Within DFT-PBEsol, a (001)-oriented surface of AuGa (space group Pnma, no. 62) (6.3 Å slab) is found to have a surface energy of 0.98 J/m2.
Within DFT (LDA), a (110)-oriented surface of CsCl-type ZrRu (13.7 Å slab) (remark: doubtful: it includes the strain energy of another functional's geometry) is found to have a surface energy of 2.43 J/m2.
In2AlSb2As (space group P3m1, no. 156) was studied in PBEsol+D3(BJ), where its computed gap between filled and empty levels equals 0.000 eV.
A (100)-oriented surface of MgSiO3 (space group C2/m, no. 12) (5.2 Å slab) was studied in DFT-PBEsol, where its surface energy equals 1.07 J/m2.
Gallium replacing silicon (site 1 of 2) in alpha-Si3N4 (space group P31c, no. 159) (substituted fraction x = 1/12) was studied in PBE+D3(BJ) (remark: doubtful: it includes the strain energy of another functional's geometry), where its substitution energy equals 4.00 eV.
Bi2Br3I3 (space group Cm, no. 8) was studied in r2SCAN+rVV10 (remark: doubtful: it includes the strain energy of another functional's geometry), where its formation energy equals -0.92 eV/atom.
In experiments on CsYHgSe3 (Cmcm), the band gap is 2.54 eV (single crystal, (001) face, single-crystal optical absorption). CsYHgSe3 (space group Cmcm, no. 63) was studied in HSE06@PBE, where its computed band gap equals 2.30 eV.
Within MACE-MPA-0 (machine-learned potential), h-ZrRuP is found to have a formation energy of -1.12 eV/atom.
Within DFT-r2SCAN, aluminum replacing silicon (site 5 of 11) in PbSi11 (space group P3m1, no. 156) (substituted fraction x = 1/44) is found to have a substitution energy of 0.34 eV.
Within AM05, a neutral Ba vacancy in LiBaF3 (space group Pm-3m) (40-atom cell) is found to have a net spin moment of the cell of 2 μB and a largest spin moment on one atom of 0.092 μB.
In experiments on WN (phase not stated), the work function is 5 eV (capacitor top electrode material). A (11-20)-oriented surface of δ-WN (space group P-6m2, no. 187) (10.0 Å slab) was studied in PW91, where its work function equals 4.53 eV.
Zirconium replacing yttrium in rock-salt YP (doped with 12.5% zirconium) was studied in DFT-r2SCAN, where its density of states within about 0.4 eV of the Fermi level equals 0.140 states/eV per atom.
Within DFT-PBEsol, the (100) surface of orthorhombic PtSi (space group Pnma) (5.6 Å film) is found to have a mean distance to the nearest neighbour of 2.365 Å, a distance between the film's outermost nuclei of 4.482 Å and a shortest distance between two atoms of 2.350 Å.
A neutral Ge vacancy (site 2 of 7) in PbGe7 (space group P3m1) (32-atom cell) was studied in DFT-PBEsol (remark: doubtful), where its density of states within about 0.4 eV of the Fermi level equals 0.246 states/eV per atom.
Measurements on the (111) surface of Cu (Fm-3m) find a work function of 4.94 eV (fcc, (111) face, photoemission spectral width with He I). A (111)-oriented surface of Cu (space group Fm-3m, no. 225) (8.4 Å slab) was studied in DFT-PBE, where its work function equals 4.79 eV.
A neutral barium-site vacancy in Ba2FeNbO6 (space group Amm2, no. 38) (supercell size: 30 atoms) was studied in r2SCAN+rVV10 (remark: not the ground state), where its density of states within about 0.4 eV of the Fermi level equals 0.030 states/eV per atom, its spin polarisation near the Fermi level equals 91.20 %, its net spin moment of the cell equals 13 μB and its largest spin moment on one atom equals 3.711 μB.
The (010) surface of PtPdSi2 (space group P21/m) (7.1 Å film) was studied in DFT-PBEsol, where its work function equals 4.87 eV.
A (11-20)-oriented surface of Cd2PCl (space group P3m1, no. 156) (8.6 Å slab) was studied in DFT-PBE, where its electron affinity equals 4.16 eV.
Within DFT-PBEsol, a (111) film of MnNi3 (about 8 Å thick, with Pt for the outermost Ni) is found to have a density of states within about 0.2 eV of the Fermi level of 2.169 states/eV per atom.
Measurements on Sb2Se3 (Pnma) find a smallest direct gap of 1.17 eV (orthorhombic, 298 K). Within HSE06@PBE, Sb2Se3 (space group Pnma) is found to have a computed smallest direct gap of 1.245 eV.
Within LDA+SOC, phosphorus replacing sulfur in Pt2SSe2Te (space group P3m1, no. 156) (substituted fraction x = 1/4) (remark: doubtful: it includes the strain energy of another functional's geometry) is found to have a substitution energy of 0.18 eV.
A neutral oxygen-site vacancy in TiO2 (space group P6422, no. 181) (27-atom simulation cell, O-rich chemical potentials) was studied in DFT-PBEsol, where its formation energy equals 6.10 eV.
As measured, Bi2O2Se (I4/mmm) has an ionisation energy of 5.1 eV (n-type, valence band level). A (101)-oriented surface of Bi2O2Se (space group I4/mmm, no. 139) (7.4 Å slab) was studied in DFT-PBE, where its ionization potential equals 4.66 eV.
Within DFT-PBEsol, the (11-20) surface of Ru2Ni (space group P-3m1) (3.9 Å film) is found to have a surface energy of 2.93 J/m2.
Titanium replacing tantalum in ZrTaNb2N4 (space group P3m1, no. 156) (substituted fraction x = 1/4) was studied in DFT-PBEsol, where its density of states within about 0.4 eV of the Fermi level equals 0.273 states/eV per atom.
Within DFT-PBEsol, a (100)-oriented surface of Pd4S (space group P-421c, no. 114) (7.7 Å slab) is found to have a mean distance to the nearest neighbour of 2.245 Å, a distance between the film's outermost nuclei of 6.878 Å and a shortest distance between two atoms of 2.172 Å.
WRuO4 (space group Cmmm, no. 65) was studied in PET-OMAD-S (machine-learned potential), where its bulk modulus equals 263 GPa.
The (11-20) surface of wurtzite AlP (space group P63mc) (3.9 Å film) was studied in PBE+rVV10L (remark: doubtful: it includes the strain energy of another functional's geometry), where its surface energy equals 0.81 J/m2.
Within DFT-PBE, a neutral Bi-on-Ni antisite (next to 3 Au, 3 Bi, 2 In and 3 Ni) in Ni2AuInBi (space group P3m1) (30-atom cell, from the pure elements) (remark: doubtful: it includes the strain energy of another functional's geometry) is found to have a formation energy of 3.33 eV.
A neutral selenium-site vacancy in a sheet of Sb2SSeTe (supercell size: 35 atoms) was studied in DFT-PBE (remark: doubtful), where its electron affinity equals 4.89 eV.
A (11-20)-oriented surface of AgCu2 (space group P-3m1, no. 164) (4.0 Å slab) was studied in PET-OMAD-S (machine-learned potential), where its surface energy equals 1.54 J/m2.
Within DFT-r2SCAN, neutral boron in an interstitial position in TiP-type ZrAs (space group P63/mmc, no. 194) (supercell size: 32 atoms) is found to have a density of states within about 0.4 eV of the Fermi level of 0.417 states/eV per atom.